Simulation summary

La4N3 (Pm-3m)
functional: SCAN+rVV10
volume: 20.6 Å³ per atom

CuAu-I-type MnPt, (110) biaxial strain, ε = +2.25%
functional: HSEsol
volume: 15.1 Å³ per atom
experimental value: unstrained MnPt (P4/mmm): volume 14.66 Å³/atom (diffraction)

cubic Laves phase Cr$_{2}$Nb, +1.6% axial strain along [001] at fixed cross-section
functional: PET-OMat-S (machine-learned potential)
lowest optical phonon at the zone centre (negative if imaginary): 183.1 cm⁻¹

stannite Cu2HgGeS4 (I-42m)
functional: HSE12s+SOC
calculated smallest direct gap: 1.458 eV
experimental value: Cu2HgGeS4 (high-temperature orthorhombic, Pmn21): band gap 1.6 eV

AlGa$_{2}$Sb$_{3}$ (P3m1)
functional: r2SCAN0
calculated smallest direct gap: 1.738 eV

Pt$_{3}$FeB$_{2}$ (Fmm2)
functional: PBEsol+DMFT
largest lasting moment of a d shell in the paramagnet: 2.225 μB
largest instantaneous moment of a d shell: 2.555 μB

Rh$_{6}$ZrHf (P4/mmm)
functional: HISS+SOC
volume: 14.8 Å³ per atom

Al$_{3}$P$_{2}$As (Imm2), (001) biaxial strain, ε = -0.8%
functional: PET-OMAD-S (machine-learned potential)
mean lattice thermal conductivity at 300 K: 39.36 W/(m K)
mean lattice thermal conductivity at 300 K with a single isotope of each element: 39.36 W/(m K)